DFT results

chalcopyrite CaGeN$_{2}$ by r2SCAN meta-GGA => G-modulus 55 GPa, tensile modulus 144 GPa
LiW$_{2}$O$_{4}$I$_{2}$Br$_{3}$ (P$\bar{1}$) by r2SCAN+rVV10 => G-modulus 12 GPa, tensile modulus 30 GPa
ZrN (P6$_{3}$/mmc) by r2SCAN meta-GGA => G-modulus 155 GPa, tensile modulus 388 GPa [experiment: ZrN (Fm-3m): shear modulus = 160 GPa, Young's modulus = 340 GPa (sound velocity)]
ZnZrTa$_{2}$O$_{8}$ (P$\bar{1}$) by r2SCAN meta-GGA => G-modulus 95 GPa, tensile modulus 246 GPa
low-temperature phase MnBi (P63/mmc) by r2SCAN meta-GGA => G-modulus 26 GPa, tensile modulus 67 GPa
Au$_{6}$Sn$_{7}$Si$_{3}$P$_{12}$ (R3) by r2SCAN+rVV10 => G-modulus 35 GPa, tensile modulus 92 GPa
SrTa2O6 (Pnma) by r2SCAN meta-GGA => G-modulus 82 GPa, tensile modulus 205 GPa
Li$_{3}$ScTi$_{4}$Co$_{2}$Ni$_{3}$Ge$_{5}$ (C2) by r2SCAN+rVV10 => G-modulus 94 GPa, tensile modulus 232 GPa
MgZnF$_{4}$ (I$\bar{4}$m2) by r2SCAN meta-GGA => G-modulus 27 GPa, tensile modulus 73 GPa
La16Al15SbO48 (R3) by r2SCAN meta-GGA => G-modulus 104 GPa, tensile modulus 263 GPa
YTc2 (Fd-3m) by r2SCAN meta-GGA => G-modulus 10 GPa, tensile modulus 30 GPa
ZnHfF$_{6}$ (R$\bar{3}$) by r2SCAN meta-GGA => G-modulus 23 GPa, tensile modulus 44 GPa
clinocervantite (SbO$_{2}$) by r2SCAN+rVV10 => G-modulus 78 GPa, tensile modulus 188 GPa
FeOCl-type TiNI by r2SCAN+rVV10 => G-modulus 33 GPa, tensile modulus 81 GPa
AlMoReO$_{6}$ (P4$_{2}$nm) by r2SCAN meta-GGA => G-modulus 138 GPa, tensile modulus 354 GPa
Pt$_{6}$AsS$_{11}$ (P2/m) by r2SCAN meta-GGA => G-modulus 28 GPa, tensile modulus 71 GPa
Zn$_{3}$Si$_{2}$O$_{7}$ (C222$_{1}$) by r2SCAN meta-GGA => G-modulus 36 GPa, tensile modulus 96 GPa
MoB3 (R-3m) by r2SCAN meta-GGA => G-modulus 234 GPa, tensile modulus 550 GPa
CaFeScO$_{4}$ (P2$_{1}$/m) by r2SCAN+U => G-modulus 92 GPa, tensile modulus 234 GPa
CsSrH$_{3}$ (Pm$\bar{3}$m) by r2SCAN+rVV10 => G-modulus 16 GPa, tensile modulus 39 GPa
4H-AlN (P6$_{3}$mc) by r2SCAN+rVV10 => G-modulus 132 GPa, tensile modulus 329 GPa [experiment: AlN (hexagonal, P63mc): Young's modulus = 308 GPa (ceramic); AlN (wurtzite, P63mc): shear modulus = 154 GPa (single crystal, indentation)]
TaNb$_{5}$InSb (Cmmm) by r2SCAN meta-GGA => G-modulus 45 GPa, tensile modulus 125 GPa
FeAlTiO$_{5}$ (Cmc2$_{1}$) by r2SCAN+U => G-modulus 87 GPa, tensile modulus 229 GPa
AgIn$_{6}$Se$_{7}$ (R$\bar{3}$) by DFT (PBEsol) => G-modulus 26 GPa, tensile modulus 69 GPa
SnGeSiO6 (P312) by r2SCAN meta-GGA => G-modulus 144 GPa, tensile modulus 362 GPa
Y$_{2}$Zr$_{3}$N$_{6}$ (C2/m) by r2SCAN meta-GGA => G-modulus 118 GPa, tensile modulus 291 GPa
Si$_{6}$As$_{8}$Se$_{3}$ (P31m) by r2SCAN+D4 => G-modulus 17 GPa, tensile modulus 42 GPa
TlCo$_{2}$Te$_{2}$ (Cmmm) by r2SCAN meta-GGA => G-modulus 18 GPa, tensile modulus 47 GPa
La$_{2}$Si$_{2}$O$_{7}$ (Pnma) by r2SCAN meta-GGA => G-modulus 46 GPa, tensile modulus 120 GPa
Sr$_{2}$Ti$_{3}$O$_{8}$ (Cmm2) by r2SCAN meta-GGA => G-modulus 86 GPa, tensile modulus 215 GPa
Mg$_{4}$VO$_{5}$ (I4/m) by r2SCAN+U => G-modulus 129 GPa, tensile modulus 309 GPa
YHf2N3 (I4/mmm) by r2SCAN meta-GGA => G-modulus 169 GPa, tensile modulus 410 GPa